First-principles data

* ScAsO₄ (Cmmm, orthorhombic): PBEsol volume 10.7 Å³ per atom
* CsAgAlF₆ (C2, monoclinic): HSE06 volume 18.8 Å³ per atom [lab value: CsAgAlF6 (Pnma): volume 15.37 Å³/atom (diffraction)]
* Ti3WNi2 (P4/mmm): vdW-DF-cx (remark: doubtful: it includes the strain energy of another functional's geometry) formation energy -0.26 eV per atom
* AlB₄N₅ (R3m, rhombohedral), at 10 GPa: HSE06 calculated band gap 4.15 eV
* NiCu4 (I4/m), -2.4% biaxial strain in the (001) plane: r2SCAN density of states within about 0.2 eV of the Fermi level 0.401 states/eV per atom, energy relative to the unstrained cell 7.354 meV/atom, mean in-plane stress, positive in tension -4.960 GPa
* GaSn₃C₃N (Pm, monoclinic): PBEsol (remark: without LO-TO splitting) highest zone-center phonon frequency 688 cm⁻¹
* VNO₂F₆ (Cmmm, orthorhombic), at 2 GPa: r²SCAN+D3(BJ)-ATM calculated band gap 3.55 eV
* Sr₂IrNiO₆ (I4/m, tetragonal): r2SCAN (remark: without LO-TO splitting) highest zone-center phonon frequency 746 cm⁻¹
* LaIrGe₃ (I4mm, tetragonal): HSE06 lowest optical phonon at the zone centre (negative if imaginary) 97.24 cm⁻¹
* MnFe (Cmmm, orthorhombic): LDA (VWN) net magnetic moment 0.00 μB per atom
* MgCd₂Sc₆Zn₃ (Cmmm, orthorhombic): r2SCAN density 4.876 g/cm³, mean distance to the nearest neighbour 2.919 Å, lattice constant a 4.798 Å, lattice constant b 14.40 Å, lattice constant c 7.047 Å, mean distance from Mg to its 14 nearest neighbours 3.217 Å
* AgIn₄AlSe₈ (P-42m, tetragonal): optB86b-vdW volume 27.9 Å³ per atom